Simulation summary

| Formula | Symmetry | Case | Method | Result | experimental value |
|---|---|---|---|---|---|
| α-Ta$_{5}$Si$_{3}$ | - | - | r²SCAN+DMFT at 600 K with a fixed double counting, paramagnetic | paramagnet's gap by DMFT 0.0 eV; mass enhancement by DMFT 1.06; electronic heat capacity coefficient γ by DMFT, per formula unit 6.1 mJ/(mol K²); largest instantaneous local moment along one axis by DMFT 1.67 μB; paramagnet's largest lasting local moment along one axis by DMFT 0.05 μB | band gap = 0 eV (metallic, no gap) |
| stillwellite-type BaBPO$_{5}$ | - | - | r²SCAN0 | volume 12.7 Å³ per atom | volume = 12.77 Å³/atom (diffraction) |
| CaNi4In6 | P-6m2 | (21-30) surface, no spin | DFT-r2SCAN | surface energy 0.99 J/m² | - |
| La$_{3}$Ni$_{2}$In$_{7}$ | Cmmm | (151)-oriented surface, nonmagnetic calculation | DFT-r2SCAN | surface energy 0.88 J/m² | - |